First-principles data

Q: What does HSE06@PBE give for a sheet of Janus SnSSe [P3m1] (4 layers) (remark: doubtful)?
A: The ionization energy is 5.9 eV.

Task: estimate the PBE+SOC result for GaBP2 [R3m].
Answer: reciprocal of the direction-averaged inverse hole effective mass 0.268 mₑ

Q: What does PBEsol give for ScAlAs2 [R-3m]?
A: The electronic DOS in a window of about ±0.4 eV centered on the Fermi energy is 0.230 states/eV per atom.

Task: estimate the PBE result for Ge5Si9 [C2].
Answer: lattice constant a 12.46 Å, cell length b 5.571 Å, lattice parameter c 8.809 Å and cell angle beta (conventional cell) 98.13 deg

Task: estimate the HSEsol result for a 2D sheet of tetradymite-type Sb2SeTe2 (number of layers: 2).
Answer: computed E_g 0.6 eV
Experimentally, bulk Sb2SeTe2 (R-3m) has a band gap of 0.34 eV (296 K, optical transmission).

Task: estimate the LDA result for ordered Ga0.5Al0.5P [Pmc2_1].
Answer: volume 20 Å³/atom

Task: estimate the PBE result for Ag substituting for Al in TaAlCSi [R3m] (25% Ag).
Answer: lattice constant a 3.093 Å, lattice parameter c 19.91 Å, average distance from the impurity site to the 3 nearest atoms 2.371 Å and ΔV_atom/V_atom 3.158 %

Task: estimate the PBE result for a (100) slab of Co2HfSi2 (cobalt hafnium silicide) [I4/mmm] (t_film = 3.7 Å).
Answer: workfunction 4.7 eV

Task: estimate the HSE06 result for Ti substituting for Hf in a sheet of HfSe2 (1 in 12).
Answer: EA 4.9 eV

Q: What does PBEsol give for a neutral vacant F site (site 3 of 4) in Na4CuPdF8 (sodium copper palladium fluoride) [P-1] (supercell size: 28 atoms, reference: pure elements)?
A: The formation energy E_f is 3.6 eV.

Task: estimate the PBE result for a (100) slab of Mn-Fe-Co compound MnFeCo [Fmm2] (t_film = 6.8 Å).
Answer: electronic DOS in a window of about ±0.2 eV centered on the Fermi energy 1.178 states/eV per atom, spin polarisation of the electronic states near the Fermi level -17.94 % and largest local magnetic moment (spin contribution) 4.183 μB

Task: estimate the PBEsol result for InGa5P3Sb3 [Pm].
Answer: formation energy per atom -0.2 eV atom⁻¹